First-principles data

ErCrSb3 (Pbcm) / PBE / volume 23.7 Å³ per atom
zinc-blende InP (F-43m), +2% uniaxial strain along [111] / PET-MAD-S 1.6+D3(BJ) (machine-learned potential) / volume 25.6 Å³ per atom [observed: unstrained InP (F-43m): volume = 25.27 Å³/atom (diffraction)]
lanthana (P6/mmm), (0001) biaxial strain, ε = +1% / MACE-MPA-0 (machine-learned potential) / volume 23.3 Å³ per atom [observed: unstrained La2O3 (Ia-3): volume = 18.62 Å³/atom (diffraction)]
TiTaC2 (R-3m) / PBEsol / volume 10.5 Å³ per atom
ScHfCr4 (P-3m1) / PBE / volume 14.9 Å³ per atom
Ca2HfNbO6 (P4/mmm) / MACE-MPA-0 (machine-learned potential) / volume 13.5 Å³ per atom
NbMoS3Se (P3m1), +2.4% biaxial strain in the (10-10) plane / GFN1-xTB (tight binding) / volume 18.0 Å³ per atom
MoCo (Pm-3m) / PBE / volume 13.5 Å³ per atom